crystal, symmetry, system, theory, remark, result, experimental value
tetragonal V-Cr compound V2Cr3, I4/mmm, -, optB88-vdW, -, D(E) averaged from about 0.4 eV below to about 0.4 eV above E_F 0.780 states/eV per atom, -
triclinic Ba-Ag-Bi compound BaAg2Bi2, P-1, -, DFT (LDA), -, D(E) averaged from about 0.4 eV below to about 0.4 eV above E_F 0.336 states/eV per atom, -
orthorhombic Nb-Co-Al compound NbCoAl, Pnma, -, DFT-HSE06, -, D(E) averaged from about 0.4 eV below to about 0.4 eV above E_F 0.590 states/eV per atom, -
trigonal Zr2NbMo3N6 (zirconium niobium molybdenum nitride), P312, "Sn-on-Zr substitution (site 1 of 2), 1 in 6", MS0, -, D(E) averaged from about 0.4 eV below to about 0.4 eV above E_F 0.360 states/eV per atom, -
monoclinic Mg-Pd-Bi compound Mg4PdBi, C2/c, "neutral Bi vacancy, 24-atom cell", optB88-vdW, -, D(E) averaged from about 0.4 eV below to about 0.4 eV above E_F 0.340 states/eV per atom, -
monoclinic Pt-Ag compound Pt7Ag5, P2/m, -, r2SCAN+SOC, -, D(E) averaged from about 0.4 eV below to about 0.4 eV above E_F 0.766 states/eV per atom, -
hexagonal SrRh6As4 (strontium rhodium arsenide), P-6m2, "Sb-on-As substitution (9-fold site), 1 in 12", r2SCAN+SOC, -, D(E) averaged from about 0.4 eV below to about 0.4 eV above E_F 0.471 states/eV per atom, -
monoclinic HfZr3Ni2Ge2Si2, Cm, -, DFT-r2SCAN, -, D(E) averaged from about 0.4 eV below to about 0.4 eV above E_F 0.496 states/eV per atom; ΔE_mix vs. C2/m Hf2NiGeSi and C2/m Zr2NiGeSi 5.505 meV per atom, -
LaYPS, R3m, "neutral S vacancy, 52-atom cell", DFT-HSE06, -, D(E) averaged from about 0.4 eV below to about 0.4 eV above E_F 0.291 states/eV per atom, -
hexagonal HfZr2TaN4 (hafnium zirconium tantalum nitride), P-6m2, "neutral antisite Hf on the Ta sublattice, 32-atom cell", HSEsol, -, D(E) averaged from about 0.4 eV below to about 0.4 eV above E_F 0.255 states/eV per atom, -
orthorhombic Zr3MoRu2Si3 (zirconium molybdenum ruthenium silicide), Amm2, -, rSCAN, -, D(E) averaged from about 0.4 eV below to about 0.4 eV above E_F 0.347 states/eV per atom, -
trigonal SnGeSi4, P3m1, -, DFT-HSE06, -, D(E) averaged from about 0.4 eV below to about 0.4 eV above E_F 0.035 states/eV per atom, -
orthorhombic Nb-W-Mo compound NbW6Mo, Cmmm, "Hf-on-W substitution (site 2 of 3), 1 in 24", DFT-PBEsol, -, D(E) averaged from about 0.4 eV below to about 0.4 eV above E_F 0.437 states/eV per atom, -
tetragonal LaIrSiP, P4/nmm, "neutral P vacancy, 32-atom cell", DFT-r2SCAN, -, D(E) averaged from about 0.4 eV below to about 0.4 eV above E_F 0.346 states/eV per atom, -
orthorhombic Sc-Fe compound ScFe12, Immm, -, DFT-PBEsol, doubtful: it relaxed to a cell whose proportions differ from the given one's by over 8%, D(E) averaged from about 0.4 eV below to about 0.4 eV above E_F 1.310 states/eV per atom; spin polarisation of the electronic states near the Fermi level 13.62 %; maximum site-projected spin moment 2.221 μ_B, -
tetragonal AuGa2Se4 (gold gallium selenide), P-42m, "neutral Ga vacancy, 28-atom cell", SG4, -, D(E) averaged from about 0.4 eV below to about 0.4 eV above E_F 0.379 states/eV per atom, -
tetragonal ordered Hf0.875Ti0.125C, P4/mmm, "neutral C vacancy (site 2 of 4), 32-atom cell", MVS, -, D(E) averaged from about 0.4 eV below to about 0.4 eV above E_F 0.157 states/eV per atom, -
VCu5, P2/m, -, optPBE-vdW, -, D(E) averaged from about 0.4 eV below to about 0.4 eV above E_F 0.719 states/eV per atom; spin polarisation of the electronic states near the Fermi level 25.47 %; maximum site-projected spin moment 1.771 μ_B, -
monoclinic In2SnGeTe4, P2/m, "Sb-on-Ge substitution, 1 in 4", DFT-HSE06, -, D(E) averaged from about 0.4 eV below to about 0.4 eV above E_F 0.345 states/eV per atom, -
cubic Ti-Rh compound TiRh7, Fm-3m, "neutral antisite Rh on the Ti sublattice, 32-atom cell", WC, -, D(E) averaged from about 0.4 eV below to about 0.4 eV above E_F 1.132 states/eV per atom, -
tetragonal CaCd3O4 (calcium cadmium oxide), P4/mmm, "Sb-on-Cd substitution (site 2 of 2), 8.33% Sb", DFT-PBEsol, -, D(E) averaged from about 0.4 eV below to about 0.4 eV above E_F 0.055 states/eV per atom, -
monoclinic GaBPSb, Cm, "Se-on-P substitution (next to 1 B), 1 in 6", DFT-PBEsol, -, D(E) averaged from about 0.4 eV below to about 0.4 eV above E_F 0.186 states/eV per atom, -
Nb5Si3, P63/mcm, -, r2SCAN+rVV10, -, D(E) averaged from about 0.4 eV below to about 0.4 eV above E_F 0.652 states/eV per atom, -
monoclinic Pt-Cd-Ag compound PtCd2Ag2, Cm, -, SOGGA, -, D(E) averaged from about 0.4 eV below to about 0.4 eV above E_F 0.324 states/eV per atom, -
Ir2Pd2CoNi3Si4, Fmm2, -, DFT-PBEsol, -, D(E) averaged from about 0.4 eV below to about 0.4 eV above E_F 0.537 states/eV per atom; isotropic shear modulus μ (Hill approximation) 74.35 GPa; Hill-averaged Young's modulus 202.0 GPa; maximum phonon frequency at Γ (simulation cell) 448.8 cm⁻¹; ΔE_mix vs. P4mm IrPdNi2Si2 and P4mm IrPdCo2Si2 -3.067 meV per atom; Poisson's ratio (Voigt–Reuss–Hill average) 0.359, -
TiAl3-type TaPd3, -, "Ni-on-Ta substitution, 1 in 9", DFT-HSE06, -, D(E) averaged from about 0.4 eV below to about 0.4 eV above E_F 0.296 states/eV per atom; spin polarisation of the electronic states near the Fermi level 4.50 %; net spin magnetic moment per cell 1.838 μ_B; maximum site-projected spin moment 1.477 μ_B, -
rhombohedral Sc-Rh-Sn compound Sc2Rh3Sn2, R3m, -, DFT-HSE06, -, D(E) averaged from about 0.4 eV below to about 0.4 eV above E_F 0.295 states/eV per atom, -
tetragonal Ni2B (dinickel boride), I4/mcm, -, BEEF-vdW, -, D(E) averaged from about 0.4 eV below to about 0.4 eV above E_F 0.671 states/eV per atom, -
monoclinic Ti4VCrN6 (titanium vanadium chromium nitride), C2/m, "neutral N interstitial, 24-atom cell", DFT-HSE06, -, D(E) averaged from about 0.4 eV below to about 0.4 eV above E_F 0.241 states/eV per atom; spin polarisation of the electronic states near the Fermi level -14.35 %; net spin magnetic moment per cell 7.721 μ_B; maximum site-projected spin moment 2.276 μ_B, -
Ca4MgSn3, C2/c, "neutral N interstitial, 32-atom cell", DFT-PBEsol, -, D(E) averaged from about 0.4 eV below to about 0.4 eV above E_F 0.567 states/eV per atom, -
full-Heusler MnRu2Sb, -, -, DFT-PBEsol, -, D(E) averaged from about 0.4 eV below to about 0.4 eV above E_F 0.563 states/eV per atom; spin polarisation of the electronic states near the Fermi level 90.35 %; maximum site-projected spin moment 3.495 μ_B, "ordered moment = 4.4 μB (for Mn, neutron diffraction)"
monoclinic TaMo3S4Te4, Pm, "neutral Te vacancy (site 2 of 4), 24-atom cell", DFT-r2SCAN, -, D(E) averaged from about 0.4 eV below to about 0.4 eV above E_F 0.202 states/eV per atom, -